crystal  space group  method  remark  result  lab value
barium hexafluoronickelate(IV) (11-20)/rhombohedral alumina(0001) interface  -  r2SCAN+rVV10  -  work of separation 1.07 J/m²; shortest distance across 1.72 Å; interface dipole 0.615 eV  -
Fm-3m MgO(100) on Fd-3m C(111)  -  r2SCAN+rVV10  -  work of separation 0.843 J/m²; shortest distance across 1.48 Å; interface dipole -2.08 eV  -
RhIr3  I4/mmm  r2SCAN  -  volume 14 Å³ per atom  -
ZrRh3(100)/barium oxide (100) interface  -  r2SCAN+rVV10 with HSE06 band edges  this method failed a lab check: a barrier's change between two metals on one substrate  electron barrier 0.234 eV; hole barrier 2.99 eV  -
ErMg(111)/gold(111) interface  -  r2SCAN+rVV10  -  shortest distance across 2.55 Å  -
Ta on Si(110)  -  r2SCAN with HSE06 band edges  -  electron barrier 0.459 eV; hole barrier 0.660 eV  Ta on Si: Schottky barrier for electrons 0.58 eV (n-type Si)
interface between amorphous Hf0.8Ba0.2O1.1N0.47 and gallium nitride  -  r2SCAN with hybrid band edges  a learned potential made the glass; this method failed a lab check: barrier for electrons  electron barrier 1.52 eV  -
tantalum tetratelluride (100)/bcc tungsten(110) interface, coincidence cell 3  -  r2SCAN+rVV10  -  work of separation 2.00 J/m²; shortest distance across 2.60 Å; contact potential -0.0886 eV  -
titanium hydride (101)/Ba2PCl(0001) interface  -  r2SCAN+rVV10  this method failed a lab check: work of separation  work of separation 0.390 J/m²  -
CuN3  I41/amd  r2SCAN+rVV10  -  formation energy 0.6 eV per atom  formation enthalpy 281 kJ/mol, or 0.728 eV per atom
nickel ditelluride (0001)/zirconium nitride (100) interface  -  r2SCAN+rVV10  -  work of separation 1.48 J/m²; shortest distance across 2.99 Å; contact potential 2.49 eV  -
copper aluminum disulfide (101)/Zr3GeO8(103) heterojunction  -  r2SCAN+rVV10 with HSE06 band edges  -  valence offset (film less substrate) 2.41 eV; conduction offset (film less substrate) -0.169 eV  -
bismuth indate (010)/arsenic triselenide (010) interface  -  r2SCAN+rVV10  -  work of separation 0.548 J/m²; shortest distance across 1.76 Å; interface dipole -0.375 eV  -
P63/mmc Zr2InN(10-10) on I-42d CuInS2(101)  -  r2SCAN+rVV10  this method failed a lab check: work of separation  work of separation 1.66 J/m²  -
lanthanum monotelluride (100)/MgPd(100) interface, coincidence cell 3  -  r2SCAN+rVV10  -  work of separation 1.97 J/m²; shortest distance across 2.85 Å; contact potential -1.49 eV  -
I4/mcm TlInTe2(110) on P63mc CdS(10-10)  -  r2SCAN+rVV10  -  work of separation 0.311 J/m²; shortest distance across 2.92 Å; interface dipole -0.793 eV  -
interface between amorphous La0.7Ta0.3O1.8 and 4H-SiC  -  r2SCAN with hybrid band edges  a learned potential made the glass  hole barrier 2.10 eV  -
iron diselenide (010)/copper gallium diselenide (101) interface, coincidence cell 2  -  r2SCAN+rVV10  -  work of separation 0.585 J/m²; shortest distance across 2.32 Å; interface dipole 0.467 eV  -
La2O  P4/mmm  r2SCAN+rVV10  -  work of adhesion to Ni(111) by r2SCAN+rVV10 3.65 J/m²; wetting ratio with Ni(111) by r2SCAN+rVV10 0.74  -
SrMg2Sb2(0001)/zinc tin phosphide (110) heterojunction  -  r2SCAN+rVV10 with HSE06 band edges  -  valence offset (film less substrate) 0.332 eV; conduction offset (film less substrate) -0.0898 eV  -
tin diselenide (0001)/argon(111) heterojunction  -  r2SCAN+rVV10 with HSE06 band edges  -  valence offset (film less substrate) 4.72 eV; conduction offset (film less substrate) -4.42 eV  -
K(110) on CeO2(111) (fluorite structure)  -  r2SCAN+rVV10  -  spacing 1.64 Å  -
gallium arsenide (110)/silicon(100) interface, coincidence cell 4  -  r2SCAN+rVV10  -  work of separation 1.63 J/m²; shortest distance across 2.38 Å; interface dipole -0.264 eV  -
junction between barium titanate and lanthanum scandate, pseudomorphic on BaSn0.5Ge0.5O3(001)  -  a dielectric-dependent hybrid+SOC  this method failed a lab check: barrier for electrons  electron barrier from the first layer into the second 2.77 eV  -